Calculated properties

Within GGA-PBE, trigonal ZrTa3Nb4N8 (space group P3m1) (+0.5% biaxial strain parallel to (0001)) is found to have a volume of 11 Å³/atom.
Within rev-vdW-DF2, MnPO3 (space group C2/m) is found to have a volume of 12 Å³/atom.
orthorhombic tantalum pentoxide (space group Cmmm) was studied in MACE-MPA-0 (machine-learned potential), where its volume equals 14 Å³/atom. In experiments on Ta2O5 (Pmmm), the volume is 12.73 Å³/atom (diffraction).
C14 YOs2 (space group P6_3/mmc) (-3% biaxial strain parallel to (0001)) was studied in r2SCAN meta-GGA, where its volume equals 17 Å³/atom.
Within GGA-PBE, tetragonal Ba2SnPbO6 (space group P4/mmm) (remark: doubtful) is found to have a density of states within about 0.2 eV of the Fermi level of 0.068 states/eV per atom.
tetragonal SnCdO2 (space group P4mm) was studied in PBE+D3(BJ), where its hole mass (harmonic mean over directions) equals 0.688 m_e.
Within MACE-MPA-0 (machine-learned potential), trigonal HfTiN2 (space group P3m1) is found to have a shear modulus (Hill average) of 144.1 GPa, a Young's modulus (Hill average) of 365.7 GPa, an elastic constant C11 of 455.4 GPa, an elastic constant C12 of 164.0 GPa, an elastic constant C13 of 176.4 GPa and an elastic constant C33 of 427.4 GPa.
Within GGA-PBEsol, orthorhombic Ta2W2CN3 (space group Imm2) is found to have a density of states within about 0.2 eV of the Fermi level of 0.261 states/eV per atom.
Within GGA-PBEsol, tetragonal La3Ti2N3O4 (space group I-4m2) is found to have a lattice constant a of 3.904 Å, a lattice constant c of 20.53 Å, a density of 6.563 g/cm³ and a mean distance to the nearest neighbour of 2.132 Å.
Within PBE0+D3(BJ), rhombohedral InGa2AlSb4 (space group R3m) is found to have a calculated smallest direct gap of 0.950 eV.
Within GGA-PBEsol, AuCoAs (space group P-62m) (at 2.5 GPa) is found to have a net magnetic moment of 0.3 μB/atom.
Within GGA-PBE, orthorhombic GaAlSe3 (space group Pmn2_1) is found to have a formation energy of -0.6 eV/atom.
trigonal CdZnSe2 (space group P3m1) (ε_biax = +1% in the (0001) plane, all other strains zero) was studied in GGA-PBEsol, where its mean distance to the nearest neighbour equals 2.508 Å, its shortest distance from Se to its first shell of neighbours equals 2.451 Å and its longest distance from Se to its first shell of neighbours equals 2.642 Å.
orthorhombic W2MoSi6 (space group C222) (ε_biax = +2.4% in the (100) plane, all other strains zero) was studied in PET-OMAD-S (machine-learned potential) (remark: without LO-TO splitting), where its highest zone-center phonon frequency equals 378 cm-1.
Within DFT-LDA, orthorhombic zinc germanium nitride (+4.5% biaxial strain parallel to (001)) is found to have a volume of 12 Å³/atom. In the lab, unstrained ZnGeN2 (Pna21) shows a volume of 11.40 Å³/atom (diffraction).
Within MACE-MPA-0 (machine-learned potential), GaAlO3 (space group R32) (+1% biaxial strain in the (0001) plane) is found to have a volume of 9 Å³/atom.